DFT results

With PBEsol, we obtain for Cs2CaICl3 (space group Immm) (remark: doubtful) a harmonic mean of the directional hole effective masses of 1.703 m_0.
With HSE06, we obtain for ordered NbW0.5Mo0.5C2(11-20) (space group P3m1) (7.4-Å-thick slab) a calculated bandgap of 0.00 eV.
Calculations on a Ge_P center (site 3 of 3) in In7P6As (space group Imm2) (site fraction 1/12) with r2SCAN+rVV10 yield a calculated HOMO-LUMO energy gap ΔE_HL of 0.000 eV.
With PBEsol, we obtain for Np2Ni2In (space group P4/mbm) (remark: not the ground state) a magnetic moment of 1.41 μB per atom.
With HSE06+D3(BJ), we obtain for Hf2Pt3S7Se3 (space group Cm) a calculated bandgap of 1.31 eV.
Calculations on an isolated sheet of ZrSSe (space group Pmn2_1) (1-layer) with HSE06+D3 yield a calculated bandgap of 1.50 eV. Experimentally, bulk ZrSSe (alloy, P-3m1) has a band gap of 1.32 eV (optical absorption).
Calculations on CsKLaBiSe4 (space group P2/m) with TM (remark: doubtful) yield a harmonic mean of the directional hole effective masses of 0.763 m_0.
With PBEsol, we obtain for ZnCu3Sn3SiP8 (space group C2) an E_form of -0.07 eV/atom.
With r2SCAN, we obtain for Sc4PtAu2Zn (space group R-3m) a calculated bandgap of 0.00 eV.
Calculations on CdZn5S5Te (space group P3m1) with M08-HX yield a calculated largest energy gap near the Fermi level of 3.447 eV and a calculated HOMO-LUMO energy gap ΔE_HL of 3.447 eV.
Calculations on the (100) surface of Ca2MoO5 (space group C2) (12.9 Å film) with HSEsol yield a calculated bandgap of 4.17 eV.
With r2SCAN, we obtain for Mg3TiRh4(11-20) (space group R-3m) (6.5-Å-thick slab) a DOS within ~0.2 eV of E_F of 0.488 states/eV per atom.
Calculations on LaSnSe (space group P4/nmm) with PBEsol yield an E_form of -1.38 eV/atom.
Calculations on NiGe4(001) (space group P4/nbm) (10.4-Å-thick slab) with HSE06 yield a work function of 4.55 eV.
With HSE06, we obtain for the (001) surface of PdNi2B (space group Cmcm) (10.0 Å film) a DOS within ~0.2 eV of E_F of 0.355 states/eV per atom.
Calculations on Co2Ge(001) (space group P4/nmm) (11.7-Å-thick slab) with HSE06 (remark: doubtful) yield a work function of 4.51 eV.
Calculations on Al2B3As3Sb2(010) (space group Imm2) (3.7-Å-thick slab) with HSE06 (remark: doubtful: the cells may differ in a second way, such as a distortion that only some of them made, so their differences needn't come from the stated change) yield a work function of 4.88 eV.
With LDA, we obtain for CoPt2Ni3(10-10) (space group P-3m1) (9.1-Å-thick slab) (remark: doubtful: it includes the strain energy of another functional's geometry) a γ_surf of 2.67 J/m².
Calculations on a sheet of 14H-PbI2 (space group P3m1) (2 layers) with rVV10 yield a conduction band minimum below the vacuum level of 4.10 eV.
With r2SCAN+D3(BJ)-ATM, we obtain for an O_i^0 center in TiNbV (space group P4/nmm) (relative to the pure elements, supercell of 24 atoms) an energy of formation of -3.35 eV.
With HISS, we obtain for Se substituting for Ge in rutile GeO2 (space group P42/mnm) (6.25% Se) a calculated largest energy gap near the Fermi level of 3.943 eV and a calculated HOMO-LUMO energy gap ΔE_HL of 3.943 eV. Measurements on undoped GeO2 (rutile, P42/mnm) find an optical gap of 5.35 eV (direct-allowed transition).
With r2SCAN, we obtain for a N_i^0 center in BaLaSb (space group I4/mmm) (supercell of 30 atoms) a maximum host-atom displacement of 0.137 Å.
Calculations on a slab model of the (11-20) surface of ordered In0.5Ga0.5P0.75As0.25 (around 10 Å in thickness, indices relative to the ordered structure's axes, outermost As exchanged for Sb) with r2SCAN yield a conduction band minimum below the vacuum level of 3.73 eV.
With PBEsol, we obtain for Pd2PtAgO6 (space group Cmmm) a calculated bandgap of 0.00 eV.
With PET-OMat-S (machine-learned potential), we obtain for the (110) surface of HfFeIrGa (space group F-43m) (8.7 Å film) a γ_surf of 1.87 J/m².
With PBEsol, we obtain for HfPt5Al (space group P4/mmm) a DOS within ~0.4 eV of E_F of 0.358 states/eV per atom.
Calculations on a V_Ru^0 center in Y3Ru2Ni (space group P4/mmm) (supercell of 24 atoms) with HISS yield a DOS within ~0.4 eV of E_F of 0.356 states/eV per atom.
Calculations on ordered NbW0.5Mo1.5(010) (space group Cmmm) (6.7-Å-thick slab) with HSE06 yield a DOS within ~0.2 eV of E_F of 0.828 states/eV per atom.
Calculations on ordered In0.75Ga0.25Te0.125Se0.875 (space group Cm) with rVV10 yield a mean atomic volume of 30.3 Å^3/atom.
With PBEsol, we obtain for SnGe2SeTe2(010) (space group Cm) (8.3-Å-thick slab) a ⟨d_NN⟩ of 2.767 Å, a slab thickness d between the centres of the outermost atoms of 6.671 Å and a min. internuclear distance of 2.629 Å.
Calculations on the (100) surface of TlHBr2 (space group I4/mcm) (11.0 Å film) with HISS yield a calculated smallest direct gap of 3.886 eV.
With LDA, we obtain for the (100) surface of Rb2AgBiCl6 (space group I4/m) (14.6 Å film) an ionization energy of 6.10 eV.